[HSE06] HfSeH2 (space group R3m) (remark: without LO-TO splitting): highest zone-center phonon frequency = 1418 cm⁻¹
[LDA] TiN, +1.2% biaxial strain in the (111) plane: theoretical band gap = 0.00 eV [measured: unstrained TiN (rock-salt (B1), Fm-3m): band gap 0 eV (a metal, no gap)]
[PBEsol] Be2Cd2ZnHgS6 (space group Cm, no. 8): formation energy = -0.64 eV per atom
[r2SCAN] ScAuIn (space group F-43m, no. 216): formation energy = -0.70 eV per atom
[PBEsol] CaLuRh2 (space group P4/mmm, no. 123): resistivity at 300 K = 3.5 μΩ cm
[PET-OMAD-S (machine-learned potential)] delafossite LaCuO2 (space group R-3m), -2.4% biaxial strain in the (0001) plane (remark: without LO-TO splitting): highest zone-center phonon frequency = 644 cm⁻¹ [measured: unstrained LaCuO2 (3-layer polytype, R-3m): highest zone-centre phonon 652 cm⁻¹ (powder, Raman)]
[PBEsol] TaIrSi (space group F-43m, no. 216), -2.25% biaxial strain in the (001) plane: theoretical band gap = 0.60 eV
[PBEsol] ScZrSn (space group I4mm, no. 107): formation energy = -0.45 eV per atom
[PBEsol] CsBr (space group P63/mmc, no. 194), started as P63/mmc: theoretical band gap = 3.99 eV [measured: CsBr (Pm-3m): band gap 7.3 eV]
[optB86b-vdW] Cs2KRbAu4Se4 (space group Imm2), +2% uniaxial strain along [100], other dimensions held: theoretical band gap = 1.66 eV
[PBEsol] TiSe2 (space group P21/c, no. 14): volume = 20.1 Å³ per atom [measured: TiSe2 (P-3m1): volume 21.80 Å³/atom (diffraction)]
[PET-OMat-S (machine-learned potential)] MnCo2Sn3 (space group Cmmm, no. 65), -1% biaxial strain in the (100) plane (remark: without LO-TO splitting): highest zone-center phonon frequency = 261 cm⁻¹
[r2SCAN] TiGe3O8 (space group C222, no. 21): transverse speed of sound in a polycrystal = 4.065 km/s, elastic Debye temperature = 614.5 K
[r2SCAN] CaSnS2 (space group P4/mmm, no. 123): shear modulus (Hill average) = 34.07 GPa, Young's modulus (Hill average) = 85.98 GPa, Poisson's ratio (Hill average) = 0.262, longitudinal speed of sound in a polycrystal = 5.224 km/s, transverse speed of sound in a polycrystal = 2.967 km/s, elastic Debye temperature = 340.9 K
[PBEsol] Sr3STe2 (space group I4/mmm): bulk modulus = 39 GPa
[r2SCAN+SOC] TiTaRe2 (space group Pmmm, no. 47): formation energy = -0.32 eV per atom
[PBEsol+SOC] RbCeS2 (space group R-3m, no. 166): net magnetic moment = 0.24 μB per atom
[HSE06] Mg2Cd2Hg2TeS5 (space group C2, no. 5), -3% uniaxial strain along [010]: theoretical smallest direct gap = 1.667 eV, energy relative to the unstrained cell = 1.859 meV/atom, uniaxial stress, positive in tension = -0.721 GPa
[HSE06] Ca6SiGeO2 (space group Fm-3m, no. 225): density = 2.966 g/cm³, mean distance to the nearest neighbour = 2.550 Å, lattice constant a = 9.419 Å, mean distance from Ge to its 12 nearest neighbours = 3.330 Å, mean distance from Si to its 12 nearest neighbours = 3.330 Å
[PBEsol] Lu3CuO6 (space group P-1, no. 2), +3% uniaxial strain along [100]: lowest optical phonon at the zone centre (negative if imaginary) = 64.82 cm⁻¹
[LAK] LuScIn2N4 (space group R-3m): theoretical smallest direct gap = 2.528 eV
[HSE06] Ba2Te2SeS (space group P1, no. 1), -1.2% biaxial strain in the (001) plane (remark: without LO-TO splitting): highest zone-center phonon frequency = 310 cm⁻¹
[r2SCAN] Hg3SeTe2 (space group Imm2, no. 44): formation energy = -0.21 eV per atom
[PBEsol] Ti6Cd2Cu (space group Fmmm, no. 69): formation energy = -0.07 eV per atom
[vdW-DF-C09] Sr2Ag (space group Pnnm): formation energy = -0.10 eV per atom
[r2SCAN] Ta7Al (space group Cmmm, no. 65): volume = 17.7 Å³ per atom
[HSE06] Ti2AlSn (space group I-4m2): elastic constant C13 = 50.85 GPa, elastic constant C33 = 254.4 GPa, elastic constant C44 = 68.42 GPa, Poisson's ratio (Hill average) = 0.241, longitudinal speed of sound in a polycrystal = 6.269 km/s, transverse speed of sound in a polycrystal = 3.661 km/s
[MS0] CsAgH2I4 (space group I422, no. 97) (remark: doubtful): hole mass (harmonic mean over directions) = 0.662 m_e
[PBEsol+DMFT] TiCu2Ga (space group Fm-3m, no. 225), on the lattice of TiCu2Al: largest lasting moment of a d shell in the paramagnet = 0.138 μB, largest instantaneous moment of a d shell = 1.660 μB, mass enhancement of the quasiparticles = 1.164
[r2SCAN] Ni3Ga (space group Pm-3m) (remark: without LO-TO splitting): highest zone-center phonon frequency = 289 cm⁻¹
[PBEsol] CsRbNa2Ti2O6 (space group Amm2): volume = 15.2 Å³ per atom
[M06-HF] ScGa2AlN4 (space group I-4, no. 82), on the lattice of ScIn2AlN4: theoretical smallest direct gap = 9.261 eV